DFT results

DFT (PBEsol) run on Bi1 Br1 Mn1 S2 (space group C2/m), In_Mn defect (next to 4 Br and 2 S), 1/6 substitution (remark: not the ground state) finished: total spin moment per cell = 24 Bohr magnetons, largest atomic spin magnetic moment = 4.325 Bohr magnetons
r²SCAN+D3(BJ) run on In2 Li2 S1 Te3 (space group C2), neutral S_Te defect (site 1 of 2), 32-atom simulation cell finished: theoretical maximum gap around the Fermi energy = 1.860 eV, theoretical occupied-unoccupied gap = 1.860 eV
DFT (PBEsol) run on C1 Si7 Sn8 (space group P1), neutral V_Si defect (site 3 of 7), 32 atoms per supercell, pure elements as reference finished: defect formation enthalpy ΔH_f = -0.05 eV
r2SCAN meta-GGA run on Al1 B1 Ga4 N4 Sb2 (space group Cm) finished: D(E) averaged from about 0.4 eV below to about 0.4 eV above E_F = 0.137 states/eV per atom
PET-OMat-S (machine-learned potential) run on intermetallic AuCu₄Ag₂In₂ (space group C2/m) finished: volume per atom = 16.1 Å³/atom
HSE06 hybrid DFT run on P4 Ru1 Si4 (space group P1), As_P defect (site 4 of 4), 1/24 substitution finished: theoretical maximum gap around the Fermi energy = 2.240 eV, theoretical occupied-unoccupied gap = 2.240 eV; vs experimental value: undoped P4 Ru1 Si4 (P1): band gap 1.9 eV (powder, diffuse reflectance)
rMS-RPBEl run on intermetallic LaIrAl₃, (100)-oriented film, ~9 Å thick finished: WF = 3.69 eV
HISS run on niobium selenide (Nb₅Se₄) (space group I4/m), Li_Nb defect (7-fold site), 1/15 substitution finished: D(E) averaged from about 0.4 eV below to about 0.4 eV above E_F = 0.318 states/eV per atom